compound & symmetry & case & experiment & theory & remark & result \\
\hline
MnCo2Ge & Fm-3m & +2% biaxial (111) strain at constant perpendicular cell length & unstrained MnCo2Ge (Fm-3m): ordered moment = 3.61 μB (for Mn, spin moment, neutron scattering) & HSE & - & DOS near E_F (about ±0.2 eV) 0.592 states/eV per atom; spin polarization near the Fermi level -48.21 %; maximum local spin moment 3.742 μ_B; strain energy E_s 4.679 meV/atom; average in-plane stress (σ_xx + σ_yy)/2 (tensile > 0) 3.169 GPa \\
Ti3SbTe6 & R-3 & on the lattice of Ti3VTe6 & - & r²SCAN & - & DOS near E_F (about ±0.2 eV) 0.687 states/eV per atom \\
Mn3Sn & Pm-3n & - & Mn3Sn (P63/mmc): ordered moment = 3 μB (for Mn, by neutron diffraction) & WC & not the ground state & DOS near E_F (about ±0.2 eV) 0.808 states/eV per atom; spin polarization near the Fermi level -46.01 %; maximum local spin moment 3.585 μ_B \\
Ta5WCo4 & P4/mmm & - & - & r2SCAN+rVV10 & - & DOS near E_F (about ±0.2 eV) 1.030 states/eV per atom \\
RuCo3GeSi3 & R3 & - & - & r²SCAN & - & DOS near E_F (about ±0.2 eV) 0.410 states/eV per atom; spin polarization near the Fermi level -55.50 %; maximum local spin moment 0.451 μ_B \\
SeTe & C2/m & - & - & optPBE-vdW & - & DOS near E_F (about ±0.2 eV) 0.328 states/eV per atom; Fermi velocity averaged over the Fermi surface 7.377 10⁵ m/s \\
Ir3Co4 & R3m & under uniaxial strain of +2% in the [1-100] direction & - & HSEsol & - & DOS near E_F (about ±0.2 eV) 0.418 states/eV per atom; spin polarization near the Fermi level -13.61 %; maximum local spin moment 2.202 μ_B \\
ScTiPd6 & P4/mmm & -1% biaxial strain in the (001) plane & - & vdW-DF2 & doubtful & DOS near E_F (about ±0.2 eV) 0.427 states/eV per atom \\
Yb2AgAuIn4 & Amm2 & - & - & GGA-PBEsol & doubtful: the average over energy may be far from the value at the Fermi level itself, and can even change the other way & DOS near E_F (about ±0.2 eV) 2.172 states/eV per atom \\
YTi2Co3 & P4/mmm & on the lattice of YHf2Co3 & - & EV93 & doubtful & DOS near E_F (about ±0.2 eV) 0.585 states/eV per atom \\
WZnSi2 & I-4m2 & - & - & HSE & - & DOS near E_F (about ±0.2 eV) 0.431 states/eV per atom; Fermi velocity averaged over the Fermi surface 5.856 10⁵ m/s \\
Sr2NiPt3Si4 & P-4m2 & - & - & r2SCAN+rVV10 & - & DOS near E_F (about ±0.2 eV) 0.458 states/eV per atom \\
IrSi2 & Fm-3m & - & - & r²SCAN & - & DOS near E_F (about ±0.2 eV) 0.297 states/eV per atom; Fermi velocity averaged over the Fermi surface 9.081 10⁵ m/s; G_H 25.18 GPa; polycrystalline Young's modulus (Hill) 72.50 GPa; elastic tensor component C11 217.7 GPa; elastic tensor component C12 190.5 GPa \\
BaSm2Se3 & P-3m1 & - & - & PBEsol+SOC & - & DOS near E_F (about ±0.2 eV) 3.552 states/eV per atom; maximum local spin moment 5.463 μ_B; maximum absolute local orbital moment 1.906 μ_B \\
VWB4 & Pmmm & - & - & HSE & - & DOS near E_F (about ±0.2 eV) 0.307 states/eV per atom; G_H 207.6 GPa; polycrystalline Young's modulus (Hill) 515.9 GPa; Poisson's ratio (Voigt–Reuss–Hill average) 0.243; polycrystalline longitudinal sound velocity 8.058 km/s; transverse sound velocity v_t of the polycrystalline aggregate 4.697 km/s \\
Ru2CoPt4Cu & P4/mmm & (001) in-plane biaxial strain of -1% & - & r²SCAN & - & DOS near E_F (about ±0.2 eV) 0.897 states/eV per atom; spin polarization near the Fermi level -19.81 %; maximum local spin moment 2.267 μ_B \\
PdCu2Al3 & P4/mmm & +1.6% biaxial (001) strain at constant perpendicular cell length & - & r²SCAN & - & DOS near E_F (about ±0.2 eV) 0.235 states/eV per atom; strain energy E_s 6.015 meV/atom; average in-plane stress (σ_xx + σ_yy)/2 (tensile > 0) 4.440 GPa \\
NbCo4Pt & F-43m & +3% biaxial (001) strain at constant perpendicular cell length & - & GGA-PBEsol & - & DOS near E_F (about ±0.2 eV) 1.666 states/eV per atom; spin polarization near the Fermi level -70.59 %; maximum local spin moment 1.376 μ_B; E_MCA (positive: easy axis, negative: easy plane) 0.061 meV/atom; volumetric magnetocrystalline anisotropy K_mc (positive for easy axis, negative for easy plane) 0.763 MJ/m³; orbital magnetic moment of the most magnetic element 0.065 μ_B \\
TaNb3AsP3 & Cm & at 15 GPa & - & r²SCAN & - & DOS near E_F (about ±0.2 eV) 0.114 states/eV per atom \\
MgCdTe2 & P4/mmm & - & - & v2-sregTM & - & DOS near E_F (about ±0.2 eV) 0.290 states/eV per atom; Fermi velocity averaged over the Fermi surface 3.613 10⁵ m/s \\
Hf2W2N3 & Imm2 & -3% biaxial strain in the (010) plane, other dimensions held & - & mBEEF & - & DOS near E_F (about ±0.2 eV) 0.436 states/eV per atom \\
TaIr2 & Fd-3m & - & - & PBEsol+SOC & - & DOS near E_F (about ±0.2 eV) 1.009 states/eV per atom \\
SrAuAs & P-6m2 & - & - & revTPSS & - & DOS near E_F (about ±0.2 eV) 0.250 states/eV per atom; Fermi velocity averaged over the Fermi surface 3.911 10⁵ m/s \\
D019 Fe3Ga & P63/mmc & +2% uniaxial strain along [0001], other dimensions held & unstrained Fe3Ga (Fm-3m): ordered moment = 2.18 μB (for Fe, 298 K, site D) & r²SCAN & - & DOS near E_F (about ±0.2 eV) 0.492 states/eV per atom; spin polarization near the Fermi level -31.01 %; maximum local spin moment 2.541 μ_B \\